First-principles data

MAX-phase V$_2$GaC; LDA; cell volume per atom: 11.3 Å3/atom
α-gallium oxide, biaxial ε$_∥$ = +1.2%, (10$\bar{1}$0) plane; GFN1-xTB (tight binding); cell volume per atom: 10.6 Å3/atom; vs measured: unstrained Ga2O3 (C2/m): volume = 10.44 Å³/atom (273 K, diffraction)
Hf4Ir2Co (space group R-3m); PBEsol; cell volume per atom: 18.2 Å3/atom
Ru$_3$Ir (space group P3m1, No. 156), biaxial ε$_∥$ = -2.4%, (0001) plane; PBEsol; cell volume per atom: 13.0 Å3/atom
IrCo$_5$ (space group P$\bar{6}$2m, No. 189); PET-OMat-S (machine-learned potential); cell volume per atom: 11.5 Å3/atom
ordered Fe$_2$CoSn$_{0.25}$Ge$_{0.75}$ (space group P$\bar{4}$3m, No. 215); r2SCAN; cell volume per atom: 12.0 Å3/atom
yttrium hexaboride (space group Pm$\bar{3}$m, No. 221), uniaxially strained by +3% along [111]; PBEsol; cell volume per atom: 9.7 Å3/atom
Mn$_5$Sn$_2$Si (space group Cmmm, No. 65); PET-OMat-S (machine-learned potential); cell volume per atom: 13.3 Å3/atom